Simulation summary

compound & space group & system & theory & calculated bandgap [eV] & observed \\
\hline
orthorhombic PdNdGe2 & Cmcm, orthorhombic & - & PBEsol & 0.00 & - \\
Sr2CdTeO6 & C2/m & (010) surface, 5.7 Å film & r²SCAN & 1.69 & bulk Sr2CdTeO6 (P21/c): band gap 3.8 eV (powder, diffuse reflectance) \\
trigonal Zn6Se5Te & P31m, trigonal & (10-10) surface, 18.1 Å film & r²SCAN & 2.13 & - \\
Ta4FeZn & P4/mcc & (101) surface, 3.9 Å film & HSE12 & 0.00 & - \\
Cd2Hg2ZnSe5 & Cm & - & HSE06 & 0.87 & - \\
zircon-type VScO4 & I4_1/amd, tetragonal & (110) surface, 7.2 Å film & BLYP & 2.54 & bulk VScO4 (I41/amd): optical gap 3.49 eV (77 K, lowest band of the luminescence excitation spectrum) \\
L12 SnPd3 & Pm-3m, cubic & (311) surface, 3.6 Å film & HSE06 & 0.00 & - \\
tetragonal Hg2STe & I-42d, tetragonal & (110) surface, 8.8 Å film & N12-SX & 1.44 & - \\
monoclinic Cs2GeSeTe & P2_1/m, monoclinic & - & HSE06 & 1.27 & - \\
rhombohedral CuPt2 & R-3m, rhombohedral & - & BEEF-vdW & 0.00 & - \\
Nb2Rh & I4/mcm & (101) surface, 6.0 Å film & HSE06 & 0.00 & - \\
SnFe & - & (10-11) thin film, about 8 Å thick & PBEsol & 0.00 & - \\
tetragonal Zn2CdMgO4 & I-4m2, tetragonal & (100) surface, 11.1 Å film & HSEsol & 1.96 & - \\
tetragonal Nb8Ta & I4/mmm, tetragonal & (100) surface, 4.9 Å film & r²SCAN & 0.00 & - \\
tetragonal Ni2CoMoSi5 & I-4m2, tetragonal & (100) surface, 5.6 Å film & HSE06 & 0.00 & - \\
SrRhZn & P4/nmm & (100) surface, 9.0 Å film & HSE03 & 0.00 & - \\
monoclinic In3Pd2Sr2 & C2/m, monoclinic & (001) surface, 20.9 Å film & rMS-RPBEl & 0.00 & - \\
cubic Mo2WNb & F-43m, cubic & (110) surface, 9.0 Å film & PBEsol & 0.00 & - \\
hexagonal MnBr2 & P6_3mc, hexagonal & nanosheet, 3 layers & HSE06 & 3.84 & MnBr2 (P-3m1): band gap 5.1 eV (film, 2 layers, 1.7 K, scanning tunnelling spectroscopy) \\
MgLaZn2In & I-4m2 & (100) surface, 6.6 Å film & MS0 & 0.00 & - \\
marcasite-type RuN2 & - & (001) surface, 4.0 Å film & PBEsol+DMFT & 0.00 & - \\
Cu2HgGeS2Se2 & P1 & - & SCAN+rVV10 & 0.00 & - \\
triclinic PtSCl2 & P-1, triclinic & - & rev-vdW-DF2 & 1.62 & - \\
NpS2 & P4/nmm & (001) surface, 7.5 Å film & PBEsol+SOC & 0.00 & - \\